DFT results

## RuCu2 (space group Cmcm, orthorhombic)
MACE-MPA-0 (machine-learned potential) results
volume per atom: 13 Å^3/atom

## V2NbSe4Te2 (space group P-6m2, hexagonal)
rev-vdW-DF2 results
mass per unit volume: 6.233 g/cm3
average nearest-neighbor distance ⟨dNN⟩: 2.609 Å
a-axis lattice constant: 3.399 Å
c: 20.39 Å
mean bond length between the Nb site and its 6 nearest neighbours: 2.799 Å

## TiPtSn (space group P63/mmc)
MS-B86bl results
theoretical energy band gap: 0.0 eV

## Ti2Au3 (space group Cmcm, orthorhombic)
PBEsol results
volume per atom: 16 Å^3/atom

## Sr2CrNbO6 (space group Fm-3m, cubic), (001)-layered antiferromagnetic order
HSE06 results
magnetic moment: 0.0 μ_B/atom

## BiAs2Te3 (space group P-3m1)
r2SCAN+D3(BJ) results
a-axis lattice constant: 4.151 Å
c: 23.24 Å
mass per unit volume: 7.100 g/cm3
average nearest-neighbor distance ⟨dNN⟩: 2.901 Å
shortest bond length from Te to its first coordination sphere: 2.839 Å
maximum first-shell Te–neighbour separation r_max: 3.225 Å

## AgWP2S6 (space group P2/c)
TASK results
N(E) within ~0.4 eV of EF: 0.131 states/eV per atom

## VNbTiRu3 (space group P4mm, tetragonal)
MACE-MPA-0 (machine-learned potential) results
Hill shear modulus: 74.54 GPa
VRH Young's modulus: 200.9 GPa
C11: 363.1 GPa
C12: 131.3 GPa
C13: 157.8 GPa
C33: 356.7 GPa

## gadolinium niobate (GdNbO4) (space group C2/c, monoclinic), +2% axial strain in the [010] direction
PBE0 results
remark: doubtful: the k-points may have missed a band edge, or a crossing of bands
theoretical energy band gap: 5.9 eV
expt.: unstrained GdNbO4 (monoclinic fergusonite, C2/c): band gap 4.93 eV (powder, UV-vis diffuse reflectance)

## Re2GaC (space group P-6m2, hexagonal)
rev-vdW-DF2 results
remark: doubtful: it includes the strain energy of another functional's geometry
E_f: 0.2 eV atom⁻¹

## tetradymite-type Bi2Te2Se (space group R-3m), +1.5% uniaxial strain along [1-100]
r2SCAN+D3(BJ) results
theoretical energy band gap: 0.5 eV
expt.: unstrained Bi2Te2Se (R-3m): band gap 0.3 eV

## Zr2PdSi2 (space group Immm, orthorhombic)
WC results
remark: doubtful: the average over energy may be far from the value at the Fermi level itself, and can even change the other way
N(E) within ~0.2 eV of EF: 0.636 states/eV per atom

## MoAl5 (space group R-3c, rhombohedral)
r2SCAN results
E_f: -0.3 eV atom⁻¹

## C10H8As3O6V (space group C2, monoclinic)
r2SCAN+D3(BJ) results
volume per atom: 13 Å^3/atom

## Pb3CdTe4 (space group R-3m, rhombohedral), biaxially strained by +1.2% in the (0001) plane
r2SCAN results
directionally averaged hole effective mass (harmonic mean): 0.262 m₀
total energy per atom referenced to zero strain: 1.848 meV atom⁻¹
average in-plane stress (tensile positive): 0.745 GPa

## Rb2LiCrI6 (space group P-3m1, trigonal), biaxially strained by -1.5% in the (0001) plane
M06-2X results
magnetic moment: 0.3 μ_B/atom

## Mg3HgZnSe5 (space group R3m, rhombohedral)
HSE06 results
theoretical energy band gap: 1.6 eV

## HfFe4Cu (space group F-43m, cubic)
LAK results
magnetic moment: 1.5 μ_B/atom

## CaCuAuSn2 (space group P-1)
SOGGA results
remark: doubtful: it includes the strain energy of another functional's geometry
E_f: -0.4 eV atom⁻¹

## Sn2Re2Se5Te3 (space group P3m1)
r2SCAN+rVV10 results
a-axis lattice constant: 3.630 Å
c: 26.49 Å
mass per unit volume: 7.623 g/cm3
average nearest-neighbor distance ⟨dNN⟩: 2.707 Å
shortest bond length from Se to its first coordination sphere: 2.562 Å
maximum first-shell Se–neighbour separation r_max: 2.732 Å

## Fe4Ni5 (space group I4/mmm)
HSE06 results
remark: doubtful: it relaxed to a cell whose proportions differ from the given one's by over 8%
volume per atom: 12 Å^3/atom

## VPd4Au3 (space group Fmmm), -3% biaxial strain in the (001) plane, other dimensions held
PBEsol results
remark: doubtful
total energy per atom referenced to zero strain: 39.74 meV atom⁻¹

## Na2ZnBr4 (space group Cmmm), +2% biaxial strain in the (001) plane, other dimensions held
PBEsol results
remark: doubtful
directionally averaged hole effective mass (harmonic mean): 1.146 m₀

## Fe2TlTe3 (space group Cmcm, orthorhombic), AFM ↑↓↑↓
PBEsol results
average nearest-neighbor distance ⟨dNN⟩: 2.628 Å

## Ta2Pd3Au4 (space group C2/m, monoclinic)
PBEsol results
E_f: -0.3 eV atom⁻¹

## Sr2RuAlO6 (space group Fm-3m), +2% biaxial strain in the (001) plane
PBEsol+DMFT results
remark: not the ground state
largest lasting magnetic moment of any d shell in the paramagnetic regime: 2.316 μ_B
largest instantaneous d-shell magnetic moment: 2.638 μ_B

## SmSeF (space group R-3m, rhombohedral)
SOGGA results
magnetic moment: 1.7 μ_B/atom

## BaBF5 (space group Pmn21, orthorhombic), biaxially strained by +1.5% in the (001) plane
r2SCAN results
volume per atom: 14 Å^3/atom

## Nb3Ir3Ge2Si (space group P-62m, hexagonal)
optB88-vdW results
remark: doubtful: it includes the strain energy of another functional's geometry
E_f: -0.5 eV atom⁻¹

## Y3FeIn5 (space group P-62m, hexagonal)
r2SCAN results
remark: not the ground state
volume per atom: 24 Å^3/atom

## Cs2MnCl5Br (space group I4mm, tetragonal), parallel spin alignment
PBEsol results
volume per atom: 29 Å^3/atom

## SiP2O6F2 (space group P-3), +0.75% biaxial strain in the (0001) plane
HSE06+D3 results
a-axis lattice constant: 4.785 Å
c: 6.490 Å
mass per unit volume: 2.890 g/cm3
average nearest-neighbor distance ⟨dNN⟩: 1.531 Å
shortest bond length from Si to its first coordination sphere: 1.759 Å
maximum first-shell Si–neighbour separation r_max: 1.759 Å